compound, symmetry, case, functional, result, measured
Sr₃Ga₂P₄, C2/c, -, DD-RSH-CAM with spin-orbit coupling, calculated band gap 1.9 eV, -
Na4Si2As2O3, P321, -, r2SCAN, magnetization M 0.0 μB/atom, -
Rb3Mg4Sb5O18, C2, no spin, r2SCAN+rVV10, shear modulus μ 27.1 GPa; Young's modulus of elasticity 70.1 GPa, -
Tl₂HgSnTe₄, I-42m, -, PBEsol, magnetization M 0.0 μB/atom, -
TlBa₂SbO₆, R-3, -, r2SCAN, magnetization M 0.0 μB/atom, -
Ca3InAs3, Pnma, -, r2SCAN+rVV10, calculated band gap 1.1 eV, -
AuBeAl, F-43m, -, r2SCAN, V/N 16 Å³ per atom, -
ReCoB, Pnma, -, PBE, bulk modulus B 349 GPa, -
Ca₅Ni₂B₄N₆, C2, nonmagnetic calculation, PBE, ΔEf -1.0 eV atom⁻¹, -
LiCrO₂, Cmc2₁, -, r2SCAN+U, V/N 9 Å³ per atom, LiCrO2 (R-3m): volume = 8.76 Å³/atom (diffraction)
Fr2BeVF6, Pmc21, -, r2SCAN+U, magnetization M 0.0 μB/atom, -
La₃Zn₁₁, Immm, -, PBE, bulk modulus B 64 GPa, -
Li2MnSiO4, Pmn21, -, r2SCAN+U, V/N 10 Å³ per atom, "volume = 10.52 Å³/atom (295 K, diffraction)"
HfCoSiH, P4/nmm, -, r2SCAN, magnetization M 0.0 μB/atom, -
RbZn3ScS5, R3m, -, HSEsol, V/N 21 Å³ per atom, -
LuBiO2I2, P4mm, -, r2SCAN+rVV10, ΔEf -2.0 eV atom⁻¹, -